PBE+D3(BJ) predicts that rhombohedral In₅Ga₂SbAs₆ (space group R3m) has a V/N of 28 Å^3/atom.
DFT-PBEsol gives orthorhombic Zr₃WRu₂Si₃ (space group Amm2) ((100) plane strained biaxially by +1.5%) a V/N of 16 Å^3/atom.
r2SCAN+rVV10 gives orthorhombic PbBr₂ (space group Cmce) ((001) plane strained biaxially by +2%) a V/N of 37 Å^3/atom. Measurements on unstrained PbBr2 (Pnma) find a volume of 30.34 Å³/atom (diffraction).
SevenNet-0+D3(BJ) (machine-learned potential) predicts that hexagonal MoCrS₄ (space group P6̄m2) has a V/N of 16 Å^3/atom.
GFN1-xTB (tight binding) gives Co2NiSi6 (space group P-3m1) a V/N of 14 Å^3/atom.
PET-MAD-S 1.6+D3(BJ) (machine-learned potential) predicts that Zn2PI (space group R3m) has a V/N of 25 Å^3/atom.
DFT-PBEsol predicts that Li4AlGa3O8 (space group P1) has a V/N of 11 Å^3/atom.
DFT-PBE gives cubic ordered BaHf₀.₅Zr₀.₅O₃ (space group Fm3̄m) (uniaxially strained by +3% along [110]) a V/N of 15 Å^3/atom.